DFT-PBEsol predicts that stannite Cu2CdGeSe4 (I-42m) (+1.6% uniaxial strain along [100], other dimensions held) (remark: without LO-TO splitting) has a highest Γ-point phonon frequency of 254 cm-1. Experiment gives unstrained Cu2CdGeSe4 (Pmn21) a highest zone-centre phonon of 277 cm⁻¹ (powder, 295 K, micro-Raman). BEEF-vdW predicts that hexagonal Zr<sub>4</sub>AgSnC<sub>2</sub> (P-6m2) has a formation energy per atom of -0.65 eV/atom. DFT-r2SCAN gives rhombohedral CdHgO<sub>2</sub> (R-3m) (remark: without LO-TO splitting) a highest Γ-point phonon frequency of 649 cm-1. DFT (LDA) predicts that monoclinic In<sub>2</sub>Al<sub>2</sub>SSe<sub>3</sub> (Cm) has a directionally averaged hole effective mass (harmonic mean) of 0.299 m_e, a polycrystalline shear modulus in the Voigt-Reuss-Hill approximation of 16.88 GPa, a polycrystalline Young's modulus (Hill) of 42.63 GPa, a highest Γ-point phonon frequency of the simulation cell of 383.2 cm-1 and a Poisson's ratio (Voigt–Reuss–Hill average) of 0.263. DFT-PBEsol predicts that tetragonal Li<sub>2</sub>GaScO<sub>4</sub> (I-4) (in the unit cell of Li<sub>2</sub>GaAlO<sub>4</sub>) (remark: without LO-TO splitting) has a highest Γ-point phonon frequency of 693 cm-1. DFT-PBEsol predicts that orthorhombic In<sub>2</sub>Ga<sub>3</sub>AsBi<sub>4</sub> (Imm2) has a K<sub>0</sub> of 42 GPa. MACE-MPA-0 (machine-learned potential) gives rhombohedral Pb<sub>2</sub>Sn<sub>2</sub>SeTe<sub>3</sub> (R3m) (-0.5% (0001) biaxial strain) a strain energy per atom of 0.264 meV atom⁻¹ and an avg. in-plane stress (+ = tension) of -0.255 GPa. rev-vdW-DF2 predicts that Pt2AgAu (P2/m) (-1% biaxial strain in the (001) plane) has a calculated E<sub>gap</sub> of 0.00 eV. DFT-PBEsol gives monoclinic Co<sub>2</sub>Pt<sub>2</sub>Al (C2/m) a lowest q = 0 optical phonon frequency ν<sub>opt</sub> (minus sign if imaginary) of 116.4 cm-1. DFT-PBEsol predicts that hexagonal Ti<sub>2</sub>AgCuAl<sub>2</sub> (P-6m2) has a formation energy per atom of -0.24 eV/atom. DFT-PBEsol predicts that Nb2MoZn (P4/mmm) (remark: doubtful) has an average band velocity magnitude at E<sub>F</sub> of 4.022 10⁵ m/s. r2SCAN+SOC gives tetragonal SrAuIn<sub>2</sub>Ge (I4mm) (+1% strain along the [110] axis, no transverse cell relaxation) an electronic DOS in a window of about ±0.2 eV centered on the Fermi energy of 0.240 states/eV per atom, a strain energy per atom of 0.750 meV atom⁻¹ and a uniaxial tensile stress (negative in compression) of 0.957 GPa. DFT-r2SCAN predicts that monoclinic HfZr<sub>2</sub>TiO<sub>8</sub> (Pm) (+3% (001) biaxial strain) has a mean atomic volume of 20.1 Å^3/atom. DFT-r2SCAN gives rhombohedral Sn<sub>3</sub>PO<sub>4</sub>F<sub>3</sub> (R3) (remark: without LO-TO splitting) a highest Γ-point phonon frequency of 1046 cm-1. Measurements on it find a highest zone-centre phonon of 1058 cm⁻¹ (powder, FTIR absorption in KBr). DFT-r2SCAN gives monoclinic GaAl<sub>6</sub>Sb<sub>3</sub>As<sub>4</sub> (C2/m) a Debye temperature Θ<sub>D</sub> from the average sound velocity of 305.8 K. DFT-PBEsol predicts that rhombohedral ZnSnAs<sub>2</sub> (zinc tin arsenide) (R3m) (remark: without LO-TO splitting) has a highest Γ-point phonon frequency of 240 cm-1. DFT-r2SCAN gives cubic Cs<sub>2</sub>ScO<sub>6</sub>Cl (Fm-3m) a mean atomic volume of 13.3 Å^3/atom. rev-vdW-DF2 predicts that monoclinic CdHg<sub>2</sub>ZnTe<sub>2</sub>S<sub>2</sub> (Cm) has a formation energy per atom of -0.33 eV/atom. r2SCAN+D3(BJ)-ATM predicts that NaSc2BiO6 (R3) has a static dielectric constant ε<sub>0</sub> of 13.9. DFT-PBEsol predicts that tetragonal SrAgO<sub>2</sub> (P4/mmm) has a stiffness matrix element C13 of 29.97 GPa, a stiffness matrix element C33 of 139.0 GPa, a stiffness matrix element C44 of 28.30 GPa, a Poisson's ratio (Voigt–Reuss–Hill average) of 0.285, a polycrystalline longitudinal elastic wave velocity v<sub>l</sub> of 5.233 km s⁻¹ and a polycrystalline shear wave velocity of 2.869 km s⁻¹. DFT-r2SCAN predicts that orthorhombic Sn<sub>5</sub>Se<sub>4</sub>Te (Immm) has a lowest q = 0 optical phonon frequency ν<sub>opt</sub> (minus sign if imaginary) of -65.86 cm-1. DFT-PBEsol predicts that tetragonal Ta<sub>2</sub>Zr<sub>2</sub>Ru (I4/mmm) (remark: without LO-TO splitting) has a highest Γ-point phonon frequency of 197 cm-1. DFT-r2SCAN gives tetragonal Zn<sub>2</sub>GeO<sub>4</sub> (zinc germanate) (I-42d) a lowest q = 0 optical phonon frequency ν<sub>opt</sub> (minus sign if imaginary) of 90.87 cm-1, a κ<sub>l</sub>,avg (300 K) of 9.944 W/(m·K), a κ<sub>lat</sub> ⊥ c at 300 K of 9.570 W/(m·K), a lattice thermal conductivity κ<sub>L</sub> along c at 300 K of 10.69 W/(m·K) and an average κ<sub>L</sub> at 300 K (isotopically pure) of 10.17 W/(m·K). MS1 predicts that Cs2ZrCl6 (P-3m1) (+1% uniaxial strain along [1-100]) has a strain energy per atom of 0.122 meV atom⁻¹ and a uniaxial tensile stress (negative in compression) of 0.200 GPa. DFT-PBEsol gives tetragonal HfCuSi<sub>2</sub> (P4/nmm) (-2.4% (001) biaxial strain) a lowest q = 0 optical phonon frequency ν<sub>opt</sub> (minus sign if imaginary) of 110.6 cm-1. DFT-r2SCAN predicts that tetragonal Na<sub>2</sub>ZnO<sub>2</sub> (I4/mmm) has a conduction-band effective mass of 0.53 m_e. AK13 gives ZnHfO3 (R-3) a calculated E<sub>gap</sub> of 5.17 eV. DFT-r2SCAN gives triclinic Ba<sub>4</sub>Ge<sub>2</sub>SeS<sub>7</sub> (P1) (remark: without LO-TO splitting) a highest Γ-point phonon frequency of 401 cm-1. optPBE-vdW gives rhombohedral K<sub>2</sub>H<sub>6</sub>GeO<sub>6</sub> (R-3) a formation energy per atom of -1.43 eV/atom. optB86b-vdW predicts that tetragonal MnCo<sub>3</sub>Ga<sub>4</sub> (P4/mmm) has an electronic DOS in a window of about ±0.2 eV centered on the Fermi energy of 0.446 states/eV per atom, a spin polarization P close to the Fermi level of -1.29 % and a maximum spin magnetic moment on a single atom of 2.356 Bohr magnetons. PET-OMat-S (machine-learned potential) predicts that triclinic SnPbGe<sub>2</sub>Si<sub>8</sub> (P1) (under biaxial strain of +2.4% in the (010) plane, other dimensions fixed) (remark: without LO-TO splitting) has a highest Γ-point phonon frequency of 455 cm-1. DFT-HSE06 gives monoclinic Ba<sub>2</sub>BiTaO<sub>6</sub> (+1% (100) biaxial strain) a calculated smallest valence-to-conduction band gap at the same k-point of 3.571 eV. Experiment gives Ba2BiTaO6 (R-3) a band gap of 3.2 eV (film, 40 nm, optical absorption).